Within revPBE, trigonal Mg3Sb2 is found to have a volume of 27.7 Å^3/atom. Experiment gives it a volume of 26.18 Å³/atom (diffraction).

Ti2Ag (I4/mmm) (ε_biax = +1.5% in the (001) plane) was studied in DFT-PBEsol, where its volume equals 16.7 Å^3/atom.

Within PET-OMAD-S (machine-learned potential), GaAl3N4 (P-4m2) (uniaxial [001] strain of +2%) is found to have a volume of 10.8 Å^3/atom.

Within PET-OMAD-S (machine-learned potential), Ca2NCl (R-3m) is found to have a volume of 18.4 Å^3/atom.

Within PET-MAD-S 1.6 (machine-learned potential), hcp Mg is found to have a volume of 22.8 Å^3/atom. When it is measured, the volume is 23.24 Å³/atom (diffraction).

anatase-type SnO2 (I41/amd) was studied in PET-OMAD-S (machine-learned potential), where its volume equals 13.7 Å^3/atom. Measurements on SnO2 (P42/mnm) find a volume of 11.92 Å³/atom (diffraction).

Within DFT-PBEsol, Ta2WN3 (P-6m2) is found to have a volume of 10.4 Å^3/atom.

sphalerite (ZnS) (at 7.5 GPa) was studied in PET-OMAD-S (machine-learned potential), where its volume equals 17.7 Å^3/atom. Measurements on ZnS (F-43m) at ambient pressure find a volume of 20.51 Å³/atom (diffraction).

Within DFT-PBEsol, antifluorite Mg2Ge (Fm-3m) is found to have a volume of 21.4 Å^3/atom.

Within MACE-MPA-0 (machine-learned potential), CaPt5 (P6/mmm) is found to have a volume of 18.6 Å^3/atom.

Within RPBE, TiN (at 3 GPa) is found to have a volume of 9.7 Å^3/atom. Experimentally, TiN (Fm-3m) at ambient pressure has a volume of 9.51 Å³/atom (diffraction).

Nb was studied in PET-OMAD-S (machine-learned potential), where its volume equals 17.5 Å^3/atom. As measured, Nb (Im-3m) has a volume of 17.98 Å³/atom (diffraction).